sc As by DFT (r2SCAN) → single-crystal elastic constant C44 34.39 GPa, Poisson's ratio (Voigt–Reuss–Hill average) 0.275, v_L (polycrystal) 4.946 km s⁻¹, transverse sound velocity v_t of the polycrystalline aggregate 2.754 km s⁻¹, Debye temperature (elastic) 337.9 K; vs lab value: As (R-3m): Debye temperature 275 K (calorimetric, fit at T near theta/2)
InAlSeTe (P3m1), -0.8% biaxial strain in the (0001) plane by rev-vdW-DF2 → ε_zz (z normal to the (0001) plane) 0.480 %
Sr2IrO4 (I4/mmm) by DFT-PBEsol → atomic volume 13.6 Å³ per atom; vs lab value: Sr2IrO4 (I41/acd): volume 13.89 Å³/atom (diffraction)
wurtzite ZnS (P63mc), +2.25% uniaxial strain along [0001], other dimensions held by PET-OMat-S+D3(BJ) (machine-learned potential) (remark: without LO-TO splitting) → highest optical phonon frequency at Γ 321 1/cm; vs lab value: unstrained ZnS (F-43m): highest zone-centre phonon 278 cm⁻¹ (at 16 K, by Raman scattering)